DFT results

Experiment gives Ni3Fe (Pm-3m) a saturation moment per atom of 1.2 μB (Cu3Au type, ordered, approximate). We ran vdW-DF-C09 on L12 Ni3Fe and found that its magnetization M is 1.18 μ_B/atom.
We ran PBE+D3(BJ) on TeSe [P3221] (-0.8% biaxial strain in the (0001) plane) and found that its volume per atom is 27.6 A^3/atom.
When Mg1 O6 Zn5 [C222, #21] (+1.5% uniaxial strain parallel to [001]) is calculated with rigid-ion Morse (force field), the volume per atom is 11.7 A^3/atom.
We ran PBE on Ag5 Ir5 Na1 Y1 [Cmm2, #35] (under 6 GPa pressure) and found that its density of states within about 0.4 eV of the Fermi energy is 0.619 states/eV per atom.
When Ag1 Ca1 O2 [Cmme, #67] is calculated with SevenNet-0 (machine-learned potential), the heat of formation is -1.57 eV per atom.
We ran SevenNet-l3i5 (machine-learned potential) on Hf1 N8 Si5 [Pm, #6] (remark: without LO-TO splitting) and found that its top zone-centre optical mode is 1049 cm⁻¹.
We ran PBEsol on AuCu3-type ScIn3 [Pm-3m] and found that its G_H is 27.13 GPa, its Young's modulus (Voigt–Reuss–Hill average) is 71.57 GPa, its elastic constant C11 is 103.6 GPa, its elastic constant C12 is 46.98 GPa, its elastic constant C44 is 26.38 GPa and its Poisson's ratio (Voigt–Reuss–Hill average) is 0.319.
We ran PBE on ScAlGa2N4 [R3m] (-0.8% biaxial strain in the (0001) plane) and found that its strain energy per atom is 2.252 meV atom⁻¹ and its average in-plane stress (tensile positive) is -4.411 GPa.
We ran LDA on Cr1 Mo1 S2 Si2 [P2/m, #10] (remark: not the ground state) and found that its density of states within about 0.2 eV of the Fermi energy is 0.759 states/eV per atom, its spin polarisation in the vicinity of the Fermi level is 24.63 % and its highest spin magnetic moment among all atomic sites is 0.644 Bohr magnetons.
We ran PBE on Ir1 Pd2 V3 [Pmma, #51] and found that its magnetization M is 0.02 μ_B/atom.
As measured, Cs1 Lu1 S2 (R-3m) has a = 3.98, c = 23.91 Å. We ran PBE on Cs1 Lu1 S2 [R-3m, #166] and found that its length of lattice vector a is 4.033 Å, its c is 24.11 Å, its ρ is 5.457 g/cc and its mean nearest-neighbour (NN) spacing is 2.921 Å.
We ran PBE on Ge4 Pb1 Si3 [Amm2, #38] and found that its volume per atom is 24.5 A^3/atom.